Calculated properties

[r²SCAN+rVV10] InGaN2 (I-42d): bulk modulus = 170 GPa
[DFT (r2SCAN)] TiAl3-type Pd3Ta, (112)-oriented surface: surface energy γ = 2.02 J m-2
[r²SCAN+U with independent particles and r²SCAN+U's gap] MoLaO3 (Pnma): Abbe no. = 16.3, variation of the optical absorption onset with polarisation = 0.10 eV, ion-clamped dielectric constant within the independent-particle approximation (IPA) = 5.27, abs. coeff. (589 nm) = 0.00 per μm, maximum theoretical power conversion efficiency (PCE) of a solar absorber layer 30 nm thick = 0.9 %
[r²SCAN+rVV10] Ta2InAsSe2 (P-6m2): volume = 21.3 A^3/atom
[r²SCANh, of the electrons alone, at long wavelengths] GaLiAs4 (P41): index of refraction (n) = 3.019, double refraction = 0.111
[r²SCAN+DMFT at 600 K with U = 3.9 eV and no U on the anions] V4Ta2O9 (P-3c1), u: 3.9, double counting: following, bands: r2scan, kelvin: 600, wavelength: 633: Eg from paramagnetic DMFT optics = 1.3 eV, reflectivity at 633 nm (DMFT) = 22 %, absorption coefficient at a wavelength of 633 nm from dynamical mean-field theory = 10.4 per μm, E(α = 5 μm⁻¹) in DMFT (insulator) = 1.6 eV, DMFT-calculated solar absorptivity of the insulator at a film thickness of 200 nm = 57 %
[DFT (r2SCAN)] In2PtMo3Nb6 (P42/mmc), (100)-oriented surface: surface energy γ = 2.18 J m-2
[DFT (r2SCAN)] SnHgSrBa (Amm2), (001)-oriented surface: surface energy γ = 0.35 J m-2
[DFT (r2SCAN)] SnCu2Li (Fm-3m), (111)-oriented surface: surface energy γ = 0.85 J m-2
[r²SCAN+U] GaFeBi2O6 (Pc): highest longitudinal piezoelectric stress constant = 5.16 C/m2, piezoelectric charge coefficient d33 along the direction of its maximum = 135.0 pC/N, maximum shear-mode piezoelectric charge coefficient = 264.1 pC/N, hydrostatic piezoelectric strain constant = 31.1 pC/N, max. clamped-film piezoelectric constant e31,f = 7.39 C/m2
[Meep, on r²SCAN] Ta3HfB8 (P6/mmm): photomask dense-line image contrast = 96.5 %, best focus (BF) difference between two pitches on the photomask = 5.3 nm
[Boltzmann equation in r²SCAN] Al4HfC4 (R-3m), temperature: 300: BTE-calculated mean phonon thermal conductivity κph at 300 K using the r²SCAN functional = 19.51 W/m·K, lattice thermal conductivity along the least conductive direction at 300 K (r2SCAN) = 8.56 W/m·K, lattice thermal conductivity anisotropy κ_max/κ_min at 300 K (r2SCAN) = 2.9, average frequency-normalised phonon broadening at 300 K at the r2SCAN level = 1.0 %, relative coherence contribution to the lattice thermal conductivity at 300 K (BTE, r2SCAN) = 1.46 %
[r²SCAN+rVV10] TeSe2 (C2): magnetic moment = 0.00 μB per atom
[hybrid DFT (HSE06)] Sm2GeO5 (C2/c) (remark: 4f levels left out): calculated minimum direct band gap = 5.71 eV
[r²SCAN+rVV10] YTe (P63/mmc): volume = 29.3 A^3/atom [measured: YTe (Fm-3m): volume 28.30 Å³/atom (diffraction)]
[G₀W₀@r²SCAN] AlGaH4S2BrCl5 (P1), gap: G0W0: minimum vertical gap from one-shot GW before the excitonic correction = 7.05 eV
[DFT (r2SCAN)] Ni2LiSi (Fm-3m): r2SCAN resistivity of a square wire of width 8 nm at 300 K = 15.2 μΩ cm
[DFT (r2SCAN)] Sb2TeSe2 (R3m): magnetic moment = 0.00 μB per atom
[DFT (r2SCAN)] Cs2WO6Se (Pnma), (011)-oriented surface: surface energy γ = 0.23 J m-2
[DFT (PBEsol)] Ti5O9 (C2/m): bulk modulus = 178 GPa
[DFT (r2SCAN)] Y3Pb2SbTe8 (C2/m): electronic dielectric constant = 10.79
[r²SCAN+rVV10] Be5La4B11O27F (P1): formation energy from the elements = -3.07 eV/atom
[DFT (r2SCAN)] CuNa2As (Cmcm): bulk modulus = 34 GPa
[r²SCAN+rVV10] ThNa2Br6 (Pnnm): bulk modulus = 14 GPa